DFT results

Crystal, Symmetry, System, Method, Result, experimental value
PbSnS2, P21/m, "temperature: 600, bands: hse06, carriers: holes, doping: 19", strained cells' stresses (r2SCAN+rVV10), P-wave modulus M as provided to AMSET 61 GPa, -
hexagonal Cu3Zn4Ga, No. 187, -, r2SCAN meta-GGA, modulus of rigidity 55 GPa; tensile modulus 144 GPa, -
rhombohedral RbKSn2O3, No. 166, -, "HSE06 with spin-orbit coupling where it matters, averaged at 300 K, over all directions", HSE06 mean hole effective mass m_h* 0.249 mₑ, -
Mg2OSe, Pmmn, -, DD-r2SCANH with spin-orbit coupling, theoretical VBM–CBM gap 4.53 eV, -
monoclinic strontium metaniobate, -, -, r2SCANh, theoretical VBM–CBM gap 4.39 eV, "band gap 4.18 eV (powder, UV-vis diffuse reflectance absorption edge)"
orthorhombic NbI2Br2, No. 71, -, HSE06+D3, theoretical VBM–CBM gap 1.66 eV, -
monoclinic CaBi2, No. 12, -, r2SCAN+rVV10, average volume per atom 31.9 Å³ per atom, CaBi2 (Cmcm): volume 30.82 Å³/atom (diffraction)
nadorite (PbSbO2Cl), -, -, "strained cells' levels (r2SCAN, without spin-orbit coupling)", deformation potential E_def of the valence band 2.0 eV, -